Simulation summary

Cd5HgS3Se3 in Pm by PBE → calculated band-gap energy 0.36 eV
Sc2F3Br3 in R3 by PBE0+D3(BJ) → calculated band-gap energy 5.21 eV
GeSi2N4(010) slab in P21/m, 5.9-Å-thick slab by LDA → calculated band-gap energy 1.60 eV
TiMoSi2(010) slab in P21/m, 9.9-Å-thick slab by optB88-vdW → calculated band-gap energy 0.00 eV
PtPdSi2 in Pmn21, (010) surface, 16.6 Å film by PBEsol → calculated band-gap energy 0.00 eV
Ga2NAs, (11-20) film, about 7 Å thick (on the ordered crystal's own axes), with P for the outermost As by rev-vdW-DF2 → calculated band-gap energy 0.60 eV
CaBe2CS in P3m1, (11-20) surface, 3.4 Å film by HSE06@PBE → calculated band-gap energy 1.76 eV
FeSi-type PtAl(001) slab, 4.9-Å-thick slab by PBEsol → calculated band-gap energy 0.00 eV; vs observed: bulk PtAl (P213): band gap 0 eV (a metal, no gap)